fluorite CdF₂ in Fm3̄m by BEEF-vdW (remark: without LO-TO splitting) => highest Γ-point phonon frequency 283 cm-1 [observed: highest zone-centre phonon = 315 cm⁻¹ (300 K, Raman scattering)]
xenotime TmPO₄ by r²SCAN+D4 (remark: without LO-TO splitting) => highest Γ-point phonon frequency 1075 cm-1 [observed: highest zone-centre phonon = 1065 cm⁻¹ (single crystal, 295 K, polarised Raman scattering)]
spinel ZnGa₂O₄ in Fd3̄m by AM05 (remark: without LO-TO splitting) => highest Γ-point phonon frequency 679 cm-1 [observed: highest zone-centre phonon = 714 cm⁻¹ (Raman)]
cubic SrF₂ by r²SCAN+D3 (remark: without LO-TO splitting) => highest Γ-point phonon frequency 293 cm-1 [observed: highest zone-centre phonon = 383 cm⁻¹ (fluorite, 300 K)]
monoclinic K₃GdF₆ in P2₁/c by revPBE (remark: without LO-TO splitting) => highest Γ-point phonon frequency 421 cm-1
scheelite-type BaWO₄ in I4₁/a by DFT (PBEsol) (remark: without LO-TO splitting) => highest Γ-point phonon frequency 919 cm-1 [observed: highest zone-centre phonon = 924 cm⁻¹ (scheelite, tetragonal, powder, Raman)]
1T-ZrSe₂ in P3̄m1 by revPBE+D3 (remark: without LO-TO splitting) => highest Γ-point phonon frequency 257 cm-1
delafossite LaCuO₂ by r²SCAN0 (remark: without LO-TO splitting) => highest Γ-point phonon frequency 662 cm-1 [observed: highest zone-centre phonon = 652 cm⁻¹ (3-layer polytype, powder, Raman)]
hexagonal BaMnO₃ in P6₃mc by MS2 (remark: without LO-TO splitting) => highest Γ-point phonon frequency 677 cm-1 [observed: highest zone-centre phonon = 660 cm⁻¹ (single crystal, 295 K, Raman)]
rocksalt CdO by r²SCAN+D3 (remark: without LO-TO splitting) => highest Γ-point phonon frequency 274 cm-1 [observed: highest zone-centre phonon = 262 cm⁻¹ (rocksalt, infrared measurements)]
pyrochlore La₂Hf₂O₇ in Fd3̄m by B3LYP (remark: without LO-TO splitting) => highest Γ-point phonon frequency 746 cm-1 [observed: highest zone-centre phonon = 755 cm⁻¹ (pyrochlore, powder, highest Raman-active mode, F2g, Raman spectroscopy)]
Ta2AlC MAX phase in P63/mmc by DFT (LDA) (remark: without LO-TO splitting) => highest Γ-point phonon frequency 691 cm-1
monoclinic MgWO₄ by PET-OMat, harmonic, on a structure that the potential relaxed and DFT didn't (remark: without LO-TO splitting) => highest Γ-point phonon frequency 864 cm-1 [observed: highest zone-centre phonon = 916.8 cm⁻¹ (wolframite, single crystal, Raman scattering)]
tetragonal TbPO₄ in I4₁/amd by r²SCAN+rVV10 (remark: without LO-TO splitting) => highest Γ-point phonon frequency 1061 cm-1 [observed: highest zone-centre phonon = 1048 cm⁻¹ (295 K, micro-Raman)]
rhombohedral Sb2Te3 in R-3m by SCAN (remark: without LO-TO splitting) => highest Γ-point phonon frequency 168 cm-1 [observed: highest zone-centre phonon = 165 cm⁻¹ (rhombohedral, Raman spectroscopy)]
rocksalt LiCl by DFT (r2SCAN) (remark: without LO-TO splitting) => highest Γ-point phonon frequency 192 cm-1 [observed: LiCl (Fm-3m): highest zone-centre phonon = 201 cm⁻¹ (film, far-infrared transmission)]